Crystal, Space group, Method, Result, measured
CaFeOS, "P6_3mc, no. 186", r²SCAN, volumetric mass density 3.51 g/cm^3; energy relative to the most stable decomposition products 44 meV per atom; E_coh per atom 5.04 eV per atom, -
BaIr2Se4, P2/m, r²SCAN+rVV10, volumetric mass density 7.96 g/cm^3; energy relative to the most stable decomposition products 131 meV per atom; E_coh per atom 4.82 eV per atom, -
Mn2CrCl6, "Pnnm, no. 58", r²SCAN+U, atomic volume 22.9 Å3/atom, -
CeW2B6, "Immm, no. 71", GGA-PBE, volumetric mass density 10.03 g/cm^3; energy relative to the most stable decomposition products 6 meV per atom; E_coh per atom 7.02 eV per atom; density of states at the Fermi level 0.26 per eV per atom, -
Ti2SnSb3, Cmcm, r²SCAN, shear modulus μ 48 GPa; Young's modulus (Y) 123 GPa, -
monoclinic sodium hydroxide, "P2_1/m, no. 11", r²SCAN, calculated band-gap energy 3.89 eV, -
Mg3OsH6, "Amm2, no. 38", r²SCAN, net magnetization 0.00 μ_B/atom, -
manganese carbodiimide, "Fdd2, no. 43", HSE, net magnetization 0.00 μ_B/atom, -
Mn2(BF4)F3, C2, HSE, enthalpy of formation -2.94 eV per atom, -
BaLaBiNiO6, "I-4, no. 82", r²SCAN+U, calculated min. direct gap 1.16 eV, -
Li4Cd5Bi5, R3m, r²SCAN+rVV10, atomic volume 27.8 Å3/atom, -
KCaAs, "P6_3/mmc, no. 194", r²SCAN+rVV10, volumetric mass density 3.21 g/cm^3; energy relative to the most stable decomposition products 77 meV per atom; E_coh per atom 3.02 eV per atom, -
Lu3NS3, "R3c, no. 161", HSE, calculated band-gap energy 3.33 eV, -
LiCaP7, "Pna2_1, no. 33", r²SCANh, calculated band-gap energy 2.48 eV, -
K2NaS3, "Amm2, no. 38", HSE, calculated min. direct gap 2.83 eV, -
TaAsO4, Cc, HSE, calculated band-gap energy 4.15 eV, -
B33 ZrNi, -, r²SCAN, volumetric mass density 7.52 g/cm^3; E_coh per atom 5.63 eV per atom; density of states at the Fermi level 0.49 per eV per atom, cohesive energy 5.88 eV per atom (B33 (CrB type))
MgZrFe4, F-43m, r²SCAN, atomic volume 14.4 Å3/atom, -
Ce2Fe15Ga2, "R-3m, no. 166", GGA-PBE, net magnetization 1.54 μ_B/atom, -
orthorhombic strontium hafnate, "Pnma, no. 62", GGA-PBE, calculated band-gap energy 4.21 eV, "SrHfO3 (Pnma): band gap 6.1 eV (film, spectroscopic ellipsometry)"
RbLu2F7, "P-31c, no. 163", r²SCAN, atomic volume 16.5 Å3/atom, -
L12 MnPd3, "Pm-3m, no. 221", r²SCAN, enthalpy of formation -0.36 eV per atom, -
MgHgBr2, P-3m1, r²SCAN+rVV10, net magnetization 0.00 μ_B/atom, -
LaPdGa2, "Cmcm, no. 63", r²SCAN, atomic volume 20.3 Å3/atom, -